Computed values

compound & space group & expt. & functional & volume [Å³ per atom] \\
\hline
orthorhombic Ca$_2$BCF$_3$ & Pcca, orthorhombic & - & r2SCAN+rVV10 & 12.2 \\
tetragonal ZrSiTe & P4/nmm, tetragonal & volume 21.58 Å³/atom (diffraction) & optB88-vdW & 22.6 \\
rhombohedral K$_2$RhInH$_6$ & R$\bar{3}$m, rhombohedral & - & HSE06 & 15.9 \\
orthorhombic Cd$_4$PI$_5$ & Pmm2, orthorhombic & - & r2SCAN+rVV10 & 36.8 \\
tetragonal ZrNiPd$_2$ & P4/mmm, tetragonal & - & PBEsol & 14.7 \\
monoclinic Cs$_4$MgIBr$_5$ & Cc, monoclinic & - & r2SCAN & 42.6 \\
hexagonal K$_2$AuBi & P6$_3$/mmc, hexagonal & - & r2SCAN+rVV10 & 32.7 \\
monoclinic KBaLaTi$_3$O$_9$ & Cm, monoclinic & - & r2SCAN & 12.4 \\
rhombohedral Co$_2$Ni$_2$Be$_3$Ge & R$\bar{3}$m, rhombohedral & - & r2SCAN & 9.5 \\
rhombohedral RbKCu$_4$Si$_2$ & R$\bar{3}$m, rhombohedral & - & r2SCAN & 22.2 \\
cubic Li$_4$CuCl$_3$ & Pm$\bar{3}$m, cubic & - & r2SCAN+rVV10 & 16.9 \\
Cs2CaSnO4 & P2/c & - & r2SCAN & 17.5 \\
trigonal Li$_4$TaB$_4$ & P$\bar{3}$m1, trigonal & - & r2SCAN & 12.9 \\
monoclinic KTa$_2$S$_4$ & P2/m, monoclinic & - & r2SCAN+rVV10 & 22.4 \\
tetragonal Hf$_2$CuH$_3$ & P4/nmm, tetragonal & - & r2SCAN & 10.2 \\
tetragonal ZrZnIn$_2$ & P4/mmm, tetragonal & - & PBEsol & 19.5 \\